| compound | space group | case | experiment | functional | remark | result |
|---|---|---|---|---|---|---|
| CsAs4O6Br | P6/mmm | - | - | HSE06 | - | computed direct gap Eg^dir 4.60 eV |
| InPd5Sb | P4/mmm | wavelength: 633, thickness: 10 | - | PBE | - | lowest principal plasma energy 3.06 eV; reflectivity at 633 nm 69 %; localised surface plasmon Q factor (−ε1/ε2) for 633 nm light 0.69; lightness index L* 85; colour coordinate a* 0.00; yellowness (b*) 7 |
| TaMo | Pm-3m | - | - | r²SCAN | - | density 13.83 g/cm3; cohesive energy of the solid 6.99 eV/atom; electronic density of states at the Fermi level N(EF) 0.572 per eV per atom |
| Co2FeGa | Fm-3m | - | band gap 0 eV (metallic, no gap) | r²SCAN | - | computed energy band gap 0.00 eV |
| florenskyite (FeTiP) | - | - | - | PBE | - | computed energy band gap 0.00 eV |
| ordered Zr0.5Ti0.5O2 | P2/c | - | Zr0.5Ti0.5O2 (zirconium titanate, Zr/Ti disordered, Pbcn): highest zone-centre phonon 790 cm⁻¹ (powder, Raman spectroscopy) | r²SCAN | without LO-TO splitting | maximum zone-center phonon frequency (no LO-TO splitting) 781 cm⁻¹ |
| BiSc2As | P63/mmc | - | - | phonons alone in r²SCAN, at 300 K | - | electron MFP at 300 K from r²SCAN 13.9 nm |
| TiTl2O3 | Pnma | - | - | r²SCAN+rVV10 | - | density 7.74 g/cm3; cohesive energy of the solid 5.10 eV/atom |
| Cu4SrP3 | P4/mmm | - | - | phonons alone in r²SCAN, at 300 K | - | electron MFP at 300 K from r²SCAN 9.2 nm |
| Te2SeO7 | Pnma | - | - | r²SCAN+D4 | - | static k value 14.8 |
| K2Be(CO3)2 | C2 | - | - | r²SCAN | - | static k value 5.3 |
| ZnBa2Si3 | Imm2 | - | - | r²SCAN+rVV10 | - | E_f -0.51 eV/atom |